Simulation summary

Crystal	Space group	Functional	Remark	Maximum zone-center phonon frequency (no LO-TO splitting) [cm-1]	observed
3R-NbS2	-	HSE06+D3(BJ)	without LO-TO splitting	410	highest zone-centre phonon 450 cm⁻¹ (3-layer polytype, Raman spectroscopy)
BiMgBaBr	R-3m, rhombohedral	PET-OMAD-S (machine-learned potential)	without LO-TO splitting	226	-